DFT results

| formula | symmetry | system | theory | remark | result | experiment |
|---|---|---|---|---|---|---|
| Sb4Se2STe3 | Cm, monoclinic | - | PET-OMat-S (machine-learned potential) | - | volume 31.3 Å³ per atom | - |
| Ge5C | I-4m2, tetragonal | neutral Ge vacancy (site 2 of 3), 30-atom host supercell | PW91 | - | density of states within about 0.4 eV of the Fermi level 0.127 states/eV per atom | - |
| GaAl2P3(100) surface | I-4m2, tetragonal | film thickness 5.8 Å | PBEsol | - | surface energy 1.02 J/m² | - |
| sodium antimonite (NaSbO2) | C2/c, monoclinic | - | MACE-MPA-0+D3(BJ) (machine-learned potential) | - | volume 15.1 Å³ per atom | - |
| Hg2AsI | R3m, rhombohedral | - | PBE+D3(BJ) | - | volume 33.8 Å³ per atom | - |
| tetragonal WSi2 | I4/mmm | neutral N interstitial, 27-atom cell | rSCAN | - | density of states within about 0.4 eV of the Fermi level 0.137 states/eV per atom | - |
| HfSiC2(11-20) surface | P3m1, trigonal | film thickness 8.4 Å | PBEsol | - | ionization energy 3.89 eV | - |
| Rb2AgInCl6 double perovskite | Fm-3m, cubic | - | r2SCAN | - | calculated band gap 1.49 eV | - |
| CrPt3Se8 | P2/m, monoclinic | 2D sheet, number of layers: 1 | HSE06 | - | largest spin moment on one atom 3.120 μB | - |
| SnSi2Ge3 | P3m1 | (11-20) surface, 8.1 Å film, hydrogen-capped | PBEsol | - | ionization energy 4.54 eV | - |
| TaWO4 | Cmmm | (100) surface, 14.0 Å film | PET-MAD-S 1.6 (machine-learned potential) | - | surface energy 1.65 J/m² | - |
| SrAl4 | - | (100)-oriented film, thickness ≈ 9 Å | MS2 | doubtful | density of states within about 0.2 eV of the Fermi level 0.373 states/eV per atom | - |
| HfTi2N3 | P-3m1 | (10-10) surface, 8.0 Å film | PBE | - | work function 4.06 eV | - |
| rutile titanium dioxide | P42/mnm, tetragonal | neutral Ti vacancy, 24-atom host supercell | LAK | - | calculated widest gap near the Fermi level 1.804 eV; calculated gap between filled and empty levels 0.000 eV | undoped TiO2 (rutile, P42/mnm): band gap 3.1 eV (bulk) |
| ScSi2NbTe8 | Cm | - | HSE06 | - | calculated gap between filled and empty levels 0.034 eV | - |
| CsCl-type nickel monoaluminide(110) surface | - | film thickness 8.2 Å | PBE | - | mean distance to the nearest neighbour 2.457 Å; distance between the film's outermost nuclei 6.270 Å; shortest distance between two atoms 2.414 Å | - |
| MgTaNbO6 | P-421m, tetragonal | neutral antisite Ta on the Mg sublattice, 36-atom supercell, referenced to the pure elements | MACE-MPA-0 (machine-learned potential) | - | formation energy 0.86 eV | - |
| Mg2AsCl | P3m1, trigonal | S incorporated on the Cl sublattice, at a (0001) biaxial strain of -1.2% (ordered structure's axes), site fraction 1/9 | PBE+D3 | - | calculated widest gap near the Fermi level 1.194 eV; calculated gap between filled and empty levels 0.000 eV | - |
| phenacite-type germanium nitride(0001) surface | - | film thickness 7.7 Å | HSE06@PBE | - | calculated band gap 2.05 eV | - |
| Fe2SeTe(11-20) surface | P-6m2, hexagonal | film thickness 6.0 Å | PBE | - | magnetic moment 1.15 μB per atom | - |
| LaY3O4I4 | I4mm, tetragonal | - | vdW-DF-cx | doubtful | hole mass (harmonic mean over directions) 0.688 m_e | - |
| GaAl5AsP5 | Pmm2, orthorhombic | - | LDA | doubtful: it includes the strain energy of another functional's geometry | energy of mixing from GaAl5As6 and GaAl5P6 in the Pmm2 structure 4.277 meV/atom | - |
| BiScSTe2 | R3m, rhombohedral | neutral S vacancy (6-fold site), 30-atom supercell, referenced to the pure elements | LDA | doubtful: it includes the strain energy of another functional's geometry | formation energy 4.27 eV | - |
| GaVC2 | P63mc | (11-20) surface, 8.2 Å film | PET-MAD-S 1.6 (machine-learned potential) | - | surface energy 1.95 J/m² | - |
| LiIO3 | P3 | - | LDA | - | calculated widest gap near the Fermi level 3.581 eV; calculated gap between filled and empty levels 3.581 eV | LiIO3 (P63): band gap 4.43 eV (experimental indirect gap at room temperature) |
| Ba2Bi2O2Se3(010) surface | C2/m, monoclinic | film thickness 4.2 Å | SevenNet-l3i5 (machine-learned potential) | - | surface energy 0.31 J/m² | - |
| NaSn2As2 | R-3m, rhombohedral | Si incorporated on the As sublattice, 1 out of 14 | LDA | doubtful: it includes the strain energy of another functional's geometry | substitution energy 1.37 eV | - |
| Cd5SeTe4(010) surface | R3m, rhombohedral | film thickness 6.9 Å | PBEsol | - | electron affinity 3.94 eV | - |
| alpha-lithium aluminate | - | Cd incorporated on the Li sublattice, 1 out of 16 | MACE-MPA-0 (machine-learned potential) | - | substitution energy 4.66 eV | - |
| ScZnAlO4 | R3m, rhombohedral | - | HSEsol | - | calculated band gap 4.13 eV | - |
| RuCuAl2 | Cmme, orthorhombic | - | PBEsol | - | lattice constant a 5.060 Å; lattice constant b 8.126 Å; lattice constant c 5.109 Å | - |
| WC-type VN | P-6m2 | - | PBEsol | - | formation energy -1.41 eV per atom | VN (Fm-3m): formation enthalpy -217.2 kJ/mol (298 K) |